| Crystal | Space group | Case | experimental value | Theory | Remark | Result |
|---|---|---|---|---|---|---|
| Cl7PrZr | Pc, #7 | - | - | r2SCAN+rVV10 | - | volume per atom 27.8 Å3/atom |
| O6Ru2Zr | P4_2/mnm, #136 | - | - | r²SCAN | - | volume per atom 11.4 Å3/atom |
| AsO3Tl | R-3, #148 | - | - | r²SCAN | - | net spin moment 0.00 μB/atom |
| CaO5Ru2 | Pnma, #62 | spin polarisation off | - | r²SCAN | - | density ρ 6.25 g/cm^3; cohesive energy of the solid 5.28 eV per atom; density of states at the Fermi level 0.795 per eV per atom |
| GeNaS4Sc | Pnma, #62 | - | - | DD-RSH-CAM with spin-orbit coupling | - | theoretical energy band gap 3.19 eV |
| AlO5Sr2Y | Pbcm, #57 | - | - | r²SCAN | - | theoretical minimum vertical gap between the valence and conduction bands 4.63 eV |
| S2W | Pnma, #62 | (001) surface plane | S2W (phase not stated): work function = 4.54 eV (effective work function of 2D material layer, surface not stated clean, KPFM) | r²SCAN | - | work function 5.96 eV |
| Ag5S3 | I4/m, #87 | spin polarisation off | - | r2SCAN+rVV10 | - | volume per atom 20.0 Å3/atom |
| MgZn3S4 | Pmc21 | - | Zn0.75Mg0.25S (alloy, P63mc): band gap = 3.95 eV (film, 300 K, optical transmission) | HSE06 | - | theoretical energy band gap 3.32 eV |
| H3Tc2W2 | Pbam, #55 | (100) surface plane | - | r²SCAN | - | specific surface energy 2.35 J/m² |
| GaSnNO4 | Pmn21 | - | - | r2SCAN+rVV10 | - | volume per atom 12.6 Å3/atom |
| Mn4Fe4F25 | P1 | - | - | r2SCAN+U | - | density ρ 3.51 g/cm^3; energy relative to competing phases 70 meV per atom |
| C6N12Na3PbTi2 | R3, #146 | - | - | r²SCAN | the magnetic order is undecided | maximum local moment m_max 0.47 μB; magnetization 0.04 T; absolute DOS spin polarization at EF 100 %; energy of the lowest non-ferromagnetic order relative to the ferromagnetic state 6 meV per magnetic atom |
| CrF4Na2 | P2_1/c, #14 | - | - | r2SCAN+U | - | ΔEf -2.87 eV per atom |
| ZrNbSi2 | Pmmn | - | - | r²SCAN | - | net spin moment 0.00 μB/atom |
| Li2MgSiTe4 | C2/m, #12 | - | - | r2SCAN+rVV10 | - | ΔEf -0.60 eV per atom |
| O6OsPb2Sc | Ima2, #46 | (001) surface plane | - | r²SCAN | - | specific surface energy 0.58 J/m² |
| Cl6NiV2 | C2/m, #12 | (20-1) surface plane | - | r2SCAN+U | - | specific surface energy 0.48 J/m² |
| Mg7O12V5 | Cm, #8 | - | - | r2SCAN+U | - | density ρ 4.43 g/cm^3; energy relative to competing phases 7 meV per atom |
| K4LiN3Sn2 | C2/c, #15 | - | - | PET-OMat, harmonic, on a structure that the potential relaxed and DFT didn't | - | MLIP-predicted lowest ω_opt(Γ) (< 0 if imaginary) -15 cm-1; maximum phonon frequency at Γ from a machine-learned interatomic potential (no NAC) 1615 cm-1; minimum phonon frequency over cell-doubling q-points with a machine-learned interatomic potential (negative values denote imaginary frequencies) -21 cm-1; upper limit of the phonon spectrum predicted by an ML potential 1615 cm-1 |
| Li2O5V3 | P4_2/m, #84 | transition: Néel | - | r2SCAN+U fit to orders, Monte Carlo | - | Néel temperature TN from a fit to the energies of magnetic orderings 507 K |
| Fe6Ni5O16Ti | P2/m, #10 | - | - | r²SCAN | - | density ρ 5.41 g/cm^3; energy relative to competing phases -3 meV per atom; cohesive energy of the solid 5.33 eV per atom |
| AlCrV2 | F-43m, #216 | (311) surface plane | - | r²SCAN | - | specific surface energy 2.39 J/m² |
| Cr8Ga4CN3 | P63/mmc | double counting: fixed, bands: pbesol, kelvin: 600 | - | PBEsol+DMFT at 600 K with a fixed double counting, paramagnetic | - | DMFT gap in the paramagnetic phase 0.0 eV; local magnetic moment at long times in dynamical mean-field theory 2.11 μB; DMFT local moment μ_loc (instantaneous) 2.78 μB |
| C38-type AlGeMn | - | (111) surface plane | - | PBEsol | - | work function 4.36 eV |
| H8N2O3Tc | C2, #5 | - | - | r2SCAN+rVV10 | - | density ρ 2.76 g/cm^3; energy relative to competing phases 39 meV per atom; cohesive energy of the solid 3.88 eV per atom |
| TiReO4 | I41md | - | - | r2SCAN+U | - | theoretical minimum vertical gap between the valence and conduction bands 0.09 eV |
| Co3CrLi4O8 | R-3m, #166 | - | - | r2SCAN+U | - | bulk modulus 157 GPa |
| Pd | Pbcm, #57 | - | Pd (Fm-3m): volume = 14.71 Å³/atom (diffraction) | the learned potential PET-MAD, at its own relaxed structure and not DFT's | - | MLIP-relaxed volume 15.15 Å3/atom; formation energy from a machine learning potential at its own optimized geometries 0.061 eV per atom; energy relative to competing phases from a machine-learning potential at its own optimized geometries 61 meV per atom |
| FeMn | P4/mmm, #123 | - | - | r²SCAN | - | net spin moment 1.25 μB/atom |
| Fe2GaSm6 | Immm, #71 | - | - | r²SCAN | 4f moments left out | net spin moment 0.00 μB/atom |
| B4Be4H21Li | P-4, #81 | - | - | HSE06 | - | theoretical energy band gap 6.33 eV |